Computed values

| formula | symmetry | system | functional | remark | result | expt. |
|---|---|---|---|---|---|---|
| low cristobalite (SiO₂) | - | ε_biax = +1% in the (100) plane | DFT (PBEsol) | - | calculated Eg 5.54 eV | unstrained SiO2 (hexagonal, P3121): band gap = 8.9 eV (direct) |
| 3C-SiC | - | ε_biax = -0.5% in the (111) plane | GFN1-xTB (tight binding) | - | mean atomic volume 11.2 Å³ per atom | unstrained SiC (F-43m): volume = 10.35 Å³/atom (diffraction) |
| WNi2Ag | P4/mmm | - | MACE-MPA-0 (machine-learned potential) | - | C44 81.84 GPa; Poisson's ratio νH in the Hill approximation 0.320; isotropic aggregate VP 4.441 km/s; polycrystalline transverse sound velocity 2.283 km/s; θD^el 315.7 K | - |
| MgCuAl | P6̄2m | - | PET-OMat-S (machine-learned potential) | without LO-TO splitting | highest-frequency Γ mode without LO–TO splitting 330 1/cm | - |